{"formula": "4H-SrMnO3", "sg": "P63/mmc", "xc": "DFT (r2SCAN)", "remark": "not the ground state", "magnetic moment [μB/atom]": 0.60}
{"formula": "SnPb7S4Se4", "sg": "Cmmm", "xc": "PET-MAD-S 1.6 (machine-learned potential)", "cell volume per atom [Å³/atom]": 27.9}
{"formula": "Cd2Li2NP", "sg": "R3m", "xc": "SevenNet-0 (machine-learned potential)", "cell volume per atom [Å³/atom]": 16.1}
{"formula": "RuRh", "sg": "C2/m", "case": "+1.6% biaxial strain in the (100) plane, other dimensions held", "xc": "DFT-PBE", "mean nearest-neighbour distance [Å]": 2.694, "shortest Ru–X distance (X in the first shell) [Å]": 2.686, "maximum first-shell Ru–neighbour separation r_max [Å]": 2.776}
{"formula": "zincblende Si0.5Sn0.5", "xc": "DFT-PBEsol", "calculated band gap [eV]": 0.46}
{"formula": "KRbCd2O3", "sg": "R-3m", "case": "at 3 GPa", "xc": "PET-MAD-S 1.6 (machine-learned potential)", "cell volume per atom [Å³/atom]": 22.6}
{"formula": "S", "sg": "P3221", "experimental value": "S (Fddd): volume 25.52 Å³/atom (diffraction)", "xc": "DFT (r2SCAN)", "remark": "doubtful: it relaxed to a cell whose proportions differ from the given one's by over 8%", "cell volume per atom [Å³/atom]": 27.4}
{"formula": "rutile WO2", "sg": "P42/mnm", "xc": "TPSS", "average DOS within approximately ±0.2 eV of the Fermi level [states/eV per atom]": 0.302}
{"formula": "Ag2Se", "sg": "Fm-3m", "experimental value": "Ag2Se (P212121): volume 19.86 Å³/atom (290 K, diffraction)", "xc": "DFT-PBEsol", "cell volume per atom [Å³/atom]": 20.8}
{"formula": "ordered Mg0.75Zn0.25O", "sg": "C2/m", "xc": "PBE+D3(BJ)", "calculated band gap [eV]": 3.24}
{"formula": "Sb2FeAlO6", "sg": "C2/m", "xc": "SevenNet-0 (machine-learned potential)", "cell volume per atom [Å³/atom]": 11.9}
{"formula": "MoHfS5", "sg": "I4mm", "xc": "DFT-PBEsol", "average DOS within approximately ±0.2 eV of the Fermi level [states/eV per atom]": 0.566}
{"formula": "ordered Sn0.5Ge0.5Se2", "sg": "Cmmm", "xc": "DFT-PBEsol", "remark": "without LO-TO splitting", "maximum zone-center phonon frequency (no LO-TO splitting) [cm^-1]": 206}
{"formula": "InPbS", "sg": "R-3m", "case": "at 2 GPa", "xc": "DFT (LDA)", "average DOS within approximately ±0.2 eV of the Fermi level [states/eV per atom]": 0.499}
{"formula": "SiC", "sg": "P63/mmc", "case": "-1% uniaxial deformation along [11-20]", "experimental value": "unstrained SiC (6H, P63mc): density 3.217 g/cm³ (X-ray)", "xc": "DFT-PBE", "lattice parameter c [Å]": 4.757, "crystal density [g/cc]": 3.951, "mean nearest-neighbour distance [Å]": 2.031, "shortest C–X distance (X in the first shell) [Å]": 2.031, "maximum first-shell C–neighbour separation r_max [Å]": 2.044, "avg. transverse strain εT [%]": 0.120}
{"formula": "ordered GaP0.5Sb0.5", "sg": "R3m", "case": "-1% biaxial strain parallel to (0001)", "xc": "DFT (LDA)", "average DOS within approximately ±0.2 eV of the Fermi level [states/eV per atom]": 0.041, "E_strained − E_unstrained [meV atom⁻¹]": 2.250, "direction-averaged in-plane stress σip (positive for tension) [GPa]": -1.564}
{"formula": "Sn3SiO8", "sg": "Cmmm", "case": "+3% uniaxial strain along [001], other dimensions held", "xc": "DFT-PBE", "mean nearest-neighbour distance [Å]": 1.949, "shortest O–X distance (X in the first shell) [Å]": 1.863, "maximum first-shell O–neighbour separation r_max [Å]": 2.100}
{"formula": "ScLuSi2O7", "sg": "C2", "case": "+3% biaxial strain parallel to (001)", "xc": "MACE-MPA-0 (machine-learned potential)", "E_strained − E_unstrained [meV atom⁻¹]": 15.26, "direction-averaged in-plane stress σip (positive for tension) [GPa]": 6.488}
{"formula": "B2 ZnCu", "experimental value": "volume 12.77 Å³/atom (diffraction)", "xc": "DFT (LDA)", "cell volume per atom [Å³/atom]": 12.0}
{"formula": "PdS2", "sg": "P63/mmc", "xc": "r2SCAN+rVV10", "remark": "doubtful: it includes the strain energy of another functional's geometry", "E − E(Pbca) [meV atom⁻¹]": 395.8}
{"formula": "ordered K0.5Li0.5TaO3", "sg": "R3", "case": "P = 9 GPa", "xc": "DFT-PBE", "harmonic mean of the directional hole effective masses [mₑ]": 2.208}
{"formula": "ordered In0.75Ga0.25P0.25As0.75", "sg": "Pm", "xc": "SCAN", "enthalpy of formation [eV atom⁻¹]": -0.32}
{"formula": "CoZr5Sb9", "sg": "P4/n", "xc": "DFT-PBE", "enthalpy of formation [eV atom⁻¹]": -0.53}
{"formula": "AlRu2W", "sg": "Fm-3m", "xc": "DFT-PBEsol", "single-crystal elastic constant C44 [GPa]": 127.7, "Poisson's ratio (Voigt–Reuss–Hill average)": 0.404}